Crystal & Symmetry & Case & Functional & Remark & Result & observed \\
\hline
Sc8Ge4TeSe3 & R-3m, #166 & - & PBEsol & - & isotropic shear modulus μ (Hill approximation) 43.88 GPa; E_VRH 111.2 GPa; elastic constant C11 130.7 GPa; elastic constant C12 49.08 GPa; elastic constant C13 57.87 GPa; elastic constant C33 125.8 GPa & - \\
MnAu7 & I4/mmm, #139 & - & PBEsol & - & ΔE_f 0.0 eV/atom & - \\
NiAu8 & I4/mmm, #139 & +2% strain along the [100] axis, no transverse cell relaxation & BEEF-vdW & - & D(E) averaged from about 0.2 eV below to about 0.2 eV above E_F 0.383 states/eV per atom & - \\
YbZn2P2 & P-3m1, #164 & - & HSE06 & - & ΔE_f -0.8 eV/atom & - \\
TaTi6 & I4/mmm, #139 & - & HSE06 & - & calculated band gap E_g 0.0 eV & - \\
C32H34N2O2S2 & P-1, #2 & at p = 3 GPa & SCC-DFTB+LJ (tight binding) & doubtful & electron effective mass m* 5.98 m0 & - \\
Ti2VRuN4 & P-6m2 & - & r²SCAN & - & ρ 6.662 g/cm3; mean nearest-neighbor separation 2.076 Å; unit-cell edge length a 2.852 Å; c 10.75 Å; average distance from the V site to its 6 nearest neighbors 2.081 Å & - \\
scheelite SrWO4 & - & -3% axial strain in the [110] direction & PBEsol & - & volume per atom 14 Å³ per atom & - \\
theta-Al2Cu & I4/mcm & -2.4% biaxial strain in the (100) plane & PBEsol & - & volume per atom 14 Å³ per atom & unstrained Al2Cu (I4/mcm): volume = 14.96 Å³/atom (diffraction) \\
K5AuAs2 & R-3m, #166 & - & r²SCAN & - & volume per atom 32 Å³ per atom & K5AuAs2 (P63/mmc): volume = 34.15 Å³/atom (diffraction) \\
Cr2Cu2SbS6 & C2/m, #12 & up-up-down spin configuration & HSEsol & - & calculated band gap E_g 0.0 eV & - \\
WMo2Te6 & C2/m, #12 & (001)-plane biaxial strain: +1.2% & optB88-vdW & doubtful: the average over energy may be far from the value at the Fermi level itself, and can even change the other way & D(E) averaged from about 0.2 eV below to about 0.2 eV above E_F 0.580 states/eV per atom & - \\
BS & P63/mmc, #194 & - & HSE06 & - & calculated band gap E_g 0.0 eV & BS (rhombohedral layered r-BS, R-3m): band gap = 3.1 eV (powder, 300 K, UV-visible absorption spectroscopy) \\
Zn3Se2Te & P3m1, #156 & - & OFR2 & - & ΔE_f -0.6 eV/atom & - \\
Co6Fe3Al2In & Immm & -2.25% uniaxial strain along [100], other dimensions held & r²SCAN & - & D(E) averaged from about 0.4 eV below to about 0.4 eV above E_F 0.444 states/eV per atom; spin polarization around the Fermi energy -16.84 %; maximum local spin moment 2.975 μ_B; strain-induced change in total energy 6.756 meV atom⁻¹; uniaxial stress (tension positive) -8.518 GPa & - \\
Mn2CoPb & F-43m, #216 & - & PBEsol & - & volume per atom 14 Å³ per atom & - \\
LaAlS3 & R-3c, #167 & - & r²SCAN & - & ΔE_f -1.8 eV/atom & - \\
ordered Hf0.8Zr0.2Co & P4/mmm, #123 & - & PET-OMat-S (machine-learned potential) & - & elastic constant C44 52.23 GPa; Poisson's ratio (Voigt–Reuss–Hill average) 0.321; speed of sound (longitudinal, polycrystalline) 4.311 km/s; isotropic aggregate V_S 2.215 km/s; Debye temperature derived from elastic moduli 294.1 K & - \\
Al5Sb3Se3 & Pmm2, #25 & +1.6% axial strain in the [010] direction & RS-DDH & - & calculated band gap E_g 1.5 eV & - \\
MnPtSn & F-43m, #216 & with the lattice vectors of UPtSn & MACE-MPA-0 (machine-learned potential) & - & incompressibility 35 GPa & - \\
In2CuSb & Amm2, #38 & - & PET-OMat-S (machine-learned potential) & - & incompressibility 46 GPa & - \\
Sc3Ga2Al2N7 & R3m & +1.2% uniaxial strain along [11-20] & HSE06 & - & calculated band gap E_g 1.8 eV & - \\
Ru2CoPt4Al & P4/mmm, #123 & with the lattice vectors of Ru2CoPt4Cu & LDA & - & D(E) averaged from about 0.2 eV below to about 0.2 eV above E_F 1.241 states/eV per atom; spin polarization around the Fermi energy -20.25 %; maximum local spin moment 1.624 μ_B & - \\
LiRu3C & Pm-3m, #221 & - & r²SCAN & without LO-TO splitting & ω_max(Γ) 509 cm^-1 & - \\